Formula; Space group; Case; Theory; Remark; Result; experiment
TaMo3Se8; P-6m2; -1.6% biaxial strain in the (0001) plane; PBE; -; calculated band gap 0.0 eV; -
Al4P3; R-3m; on the lattice of Sn4P3; r2SCAN+rVV10; doubtful; density of states within about 0.2 eV of the Fermi level 0.346 states/eV per atom; -
HfTiC2; R-3m; -; PBEsol; -; density of states within about 0.2 eV of the Fermi level 0.150 states/eV per atom; -
HgZnSTe; Pmm2; +0.8% biaxial strain in the (001) plane; PBE; -; "longest distance from Te to its first shell of neighbours 2.827 Å; strain normal to the (001) plane -0.994 %"; -
AuZn; Fd-3m; -; PET-OMat-S (machine-learned potential); -; volume 17 Å³ per atom; AuZn (Pm-3m): volume 15.48 Å³/atom (diffraction)
Pb2ZrHfO6; Fm-3m; -; PBEsol; -; volume 14 Å³ per atom; -
Fe2PtNi5; P4/mmm; -; EAM (force field); -; elastic constant C44 107.7 GPa; -
cubic spinel Ge3N4; -; -; PBE; -; energy relative to the P31c structure 106.9 meV/atom; -
CdSnS2; R3m; -; AM05; doubtful; mean electron effective mass 0.65 electron masses; -
ReMoO6; Cmmm; -1.5% biaxial strain in the (100) plane; PBE; doubtful; "density of states within about 0.4 eV of the Fermi level 0.219 states/eV per atom; energy relative to the unstrained cell 9.912 meV/atom"; -
CsPbIClBr; Pmmm; +4.5% shear strain between [010] and [100]; PBEsol; -; calculated smallest direct gap 1.286 eV; -
PbTiS3; R3m; -; rev-vdW-DF2; -; "lattice constant a 3.590 Å; lattice constant c 29.70 Å; density 5.279 g/cm³; mean distance to the nearest neighbour 2.534 Å"; PbTiS3 (tetragonal): density 5.74 g/cm³ (calculated from X-ray cell)
defect chalcopyrite CdGa2Se4; I-4; -; PBE+D3(BJ); -; calculated smallest direct gap 1.487 eV; smallest direct gap 2.32 eV (thiogallate, 300 K, allowed transition, optical)
Ca2MnFeSi2; P-4m2; +6.75% shear strain between [001] and [100]; PBE; -; net magnetic moment 0.5 μB per atom; -
wurtzite CdTe; P6_3mc; -; r2SCAN; -; volume 35 Å³ per atom; CdTe (F-43m): volume 34.01 Å³/atom (diffraction)
CuO; P42/mmc; +1% biaxial strain in the (001) plane; PET-OMat-S (machine-learned potential); -; lowest optical phonon at the zone centre (negative if imaginary) 167.0 cm⁻¹; -
LuSi2NbO8; I-4m2; -; SevenNet-l3i5+D3(BJ) (machine-learned potential); -; bulk modulus 225 GPa; -
LiAgClBr; P4/mmm; +2.4% biaxial strain in the (100) plane, other dimensions held; MACE-MPA-0 (machine-learned potential); without LO-TO splitting; highest zone-center phonon frequency 127 cm⁻¹; -
Ba2SrSn3O9; P-3m1; -; rigid-ion Morse (force field); without LO-TO splitting; highest zone-center phonon frequency 808 cm⁻¹; -
LaC2; I4/mmm; on the lattice of YC2; PBEsol; without LO-TO splitting; highest zone-center phonon frequency 1744 cm⁻¹; -
SrAl2ZrO6; P4/mmm; -; HSE06@PBE; -; calculated smallest direct gap 4.325 eV; -
Bi4P3Cl3; Cm; -; PBE; -; "lattice constant a 17.46 Å; lattice constant b 3.903 Å; lattice constant c 9.348 Å; density 5.915 g/cm³; mean distance to the nearest neighbour 2.588 Å; β of the conventional cell 114.1 °"; -
AlGaCO; R3m; -; PBE; -; volume 12 Å³ per atom; -
19H-SiC; -; +4.5% uniaxial strain along [0001], other dimensions held; PBEsol; -; mean electron effective mass 0.41 electron masses; unstrained SiC (phase not stated): electron mass 0.6 m_e
Ge2ZrSnO6; R3m; -; PBE0@PBE; -; calculated band gap 4.4 eV; -
Co3Zn2; R-3m; no spin; PBE; -; volume 12 Å³ per atom; -
Mo2VS4Se2; -; two-dimensional crystal; PBEsol; -; calculated band gap 0.0 eV; -
CoNi4Si10; Immm; -1% biaxial strain in the (010) plane; PBEsol; -; "lattice constant a 3.759 Å; lattice constant b 5.421 Å; lattice constant c 18.77 Å; density 4.989 g/cm³; mean distance to the nearest neighbour 2.300 Å; shortest distance from Si to its first shell of neighbours 2.287 Å"; -
MgCd2HgTe4; Pm; -2.25% uniaxial strain along [010], other dimensions held; SevenNet-0+D3(BJ) (machine-learned potential); -; "energy relative to the unstrained cell 2.860 meV/atom; uniaxial stress, positive in tension -1.142 GPa"; -
Zn4GeSiO8; P3m1; -; PBE; -; volume 11 Å³ per atom; -
InGa3Se3S; P3m1; -2.4% biaxial strain in the (0001) plane; HSE06@PBE; -; calculated smallest direct gap 2.064 eV; -
GeS; -; two-dimensional crystal; HSE06; -; ionization potential 5.5 eV; -